Simulation summary

AuBr (I4_1/amd, tetragonal)
functional: PBE
a: 7.471 Å
unit-cell parameter c: 9.353 Å
D_calc: 7.046 g/cm^3
average nearest-neighbor distance: 2.458 Å
minimum distance from Br to its nearest neighbors: 2.458 Å
longest Br bond length in the first coordination shell: 2.458 Å
experiment: a = 6.94, c = 9.252 Å (diffraction); AuBr (phase not stated): density 7.9 g/cm³

Zr2SeS (Imm2)
functional: PET-MAD-S 1.6 (machine-learned potential)
Hill shear modulus: 80.84 GPa
Young's modulus (Voigt–Reuss–Hill average): 198.6 GPa
VRH Poisson's ratio: 0.228
aggregate compressional wave velocity VP: 6.013 km s⁻¹
polycrystalline shear wave velocity: 3.569 km s⁻¹
Debye temperature from elastic constants: 439.4 K

marcasite FeS2
functional: HSE03
computed minimum direct band gap: 2.432 eV

cubic La2O3 (Ia-3)
functional: r²SCAN
me*: 0.68 m_e

Co4Fe7Ni3 (P4/mmm, tetragonal)
functional: PBEsol
magnetization M: 1.99 Bohr magnetons per atom

ordered Si0.5Sn0.5 (Fm-3m, cubic)
functional: r²SCAN
DOS within ~0.2 eV of EF: 0.520 states/eV per atom
mean magnitude of the group velocity on the Fermi surface: 12.99 10⁵ m/s

Na2PrTe2F (Cmmm)
functional: PBE
D_calc: 4.012 g/cm^3
average nearest-neighbor distance: 2.820 Å
a: 8.377 Å
lattice constant b: 9.722 Å
unit-cell parameter c: 4.686 Å
Pr-site bond length averaged over the 2 nearest neighbours: 2.343 Å

AlGa2P3 (I-4m2, tetragonal), -0.8% isotropic strain within the (001) plane
functional: GFN1-xTB (tight binding)
volume per atom: 21.9 Å3/atom